AgCoS2 (R3m) by HSE06 -> calculated lowest direct bandgap 2.15 eV
elpasolite Cs$_{2}$NaLuF$_{6}$ by r2SCAN+rVV10 -> calculated band-gap energy 7.09 eV
Ba2ScBi6 (Fm-3m) by r2SCAN+rVV10 -> mass density 8.57 g/cc, energy above the lowest-energy combination of other phases 211 meV per atom, atomization energy per atom 3.18 eV per atom, electronic density of states at the Fermi level N(E$_{F}$) 0.79 per eV per atom
NbI3Br2 (C2/m) by r2SCAN+D4 -> calculated band-gap energy 1.19 eV
vanadium(III) oxyfluoride (Fddd, orthorhombic) by PBE -> modulus of rigidity 50 GPa, elastic modulus (E) 136 GPa
germanium disulfide (P4$_{2}$/nmc, tetragonal) by r2SCAN+rVV10 -> total magnetic moment per atom 0.00 μB per atom
CaFe$_{2}$PtO$_{6}$ (C2/c, monoclinic) by HSE06 -> maximum on-site magnetic moment 3.68 Bohr magnetons, saturation magnetization 0.00 T, energy of the lowest non-ferromagnetic order relative to the ferromagnetic state -212 meV per magnetic atom
Hf$_{5}$NiSb$_{3}$ (P6$_{3}$/mcm, hexagonal) by r2SCAN -> mass density 12.17 g/cc, energy above the lowest-energy combination of other phases 11 meV per atom, atomization energy per atom 5.48 eV per atom, electronic density of states at the Fermi level N(E$_{F}$) 0.60 per eV per atom
Ba$_{2}$FeTiO$_{6}$ (I4/mmm, tetragonal) by PBE -> cell volume per atom 13.1 Å³/atom
SiAsH (R3, rhombohedral) by r2SCAN -> mass density 3.09 g/cc, energy above the lowest-energy combination of other phases 38 meV per atom, atomization energy per atom 3.34 eV per atom
La2CdAl3 (R-3m) by PBEsol -> formation enthalpy -0.46 eV per atom
Fe$_{2}$Pt (I4/mmm, tetragonal) by r2SCAN -> mass density 12.83 g/cc, energy above the lowest-energy combination of other phases 51 meV per atom, atomization energy per atom 5.20 eV per atom, electronic density of states at the Fermi level N(E$_{F}$) 0.86 per eV per atom
KNaZn2P2 (P-3m1) by r2SCAN -> cell volume per atom 21.9 Å³/atom
MnSb$_{2}$F$_{12}$ (P$\bar{1}$, triclinic) by r2SCAN+rVV10 -> cell volume per atom 13.3 Å³/atom; vs experiment: volume = 14.37 Å³/atom (diffraction)
SrIr$_{2}$Ge (R$\bar{3}$m, rhombohedral) by r2SCAN -> cell volume per atom 18.4 Å³/atom
TlInCl2 (P-1) by r2SCAN+rVV10 -> total magnetic moment per atom 0.00 μB per atom
Ra2SrTe6 (I422) by r2SCAN+rVV10 -> total magnetic moment per atom 0.00 μB per atom
In4As2Se3 (Imm2) by HSE06 -> calculated lowest direct bandgap 0.93 eV
ZnTe (F-43m) by HSE06 -> calculated lowest direct bandgap 2.23 eV; vs experiment: band gap = 2.39 eV (2 K)
EuZnSn (P63/mmc) by r2SCAN -> maximum on-site magnetic moment 6.87 Bohr magnetons, saturation magnetization 1.04 T, absolute DOS spin polarization at E$_{F}$ 91 %, energy of the lowest non-ferromagnetic order relative to the ferromagnetic state 11 meV per magnetic atom
potassium thioantimonate (I$\bar{4}$3m, cubic), NM calculation by PBE -> mass density 2.51 g/cc, atomization energy per atom 3.09 eV per atom
La$_{5}$AsTe$_{3}$ (P6$_{3}$/mcm, hexagonal) by r2SCAN -> mass density 6.97 g/cc, atomization energy per atom 4.82 eV per atom, electronic density of states at the Fermi level N(E$_{F}$) 0.651 per eV per atom
PdIBr (Pc, monoclinic) by r2SCAN+rVV10 -> mass density 6.02 g/cc, energy above the lowest-energy combination of other phases 31 meV per atom, atomization energy per atom 2.77 eV per atom
Y$_{3}$Pt$_{4}$Si$_{4}$ (P$\bar{4}$m2, tetragonal) by r2SCAN -> cell volume per atom 18.7 Å³/atom
PaCo2Si2 (I4/mmm) by PBEsol -> Hubbard-I promotion energy of an f electron into empty conduction states 0.8 eV
Li$_{3}$MnRhO$_{5}$ (C2/m, monoclinic) by r2SCAN -> mass density 4.93 g/cc, energy above the lowest-energy combination of other phases 20 meV per atom, atomization energy per atom 4.66 eV per atom
Rh$_{4}$Pt$_{2}$Al$_{7}$ (R$\bar{3}$m, rhombohedral) by PBEsol -> PBEsol (∂P/∂T)_V at 300 K 5.07 MPa/K
RbCoO$_{2}$ (I$\bar{4}$2d, tetragonal) by r2SCAN linear response, Monte Carlo -> Néel temperature from linear-response theory 800 K
cobalt antimonate (P4$_{2}$/mnm, tetragonal) by r2SCAN+U+rVV10 -> mass density 6.55 g/cc, energy above the lowest-energy combination of other phases -135 meV per atom
holmium oxyhydroxide (P6$_{3}$mc, hexagonal) by r2SCAN+rVV10 -> formation enthalpy -2.77 eV per atom
Ba2BiO3I (P21) by r2SCAN+rVV10 -> mass density 6.43 g/cc, energy above the lowest-energy combination of other phases -11 meV per atom, atomization energy per atom 4.73 eV per atom
Rb$_{2}$NaPbF$_{6}$ (Fm$\bar{3}$m, cubic) by r2SCAN -> maximum on-site magnetic moment 0.17 Bohr magnetons, saturation magnetization 0.00 T, energy of the lowest non-ferromagnetic order relative to the ferromagnetic state -2 meV per magnetic atom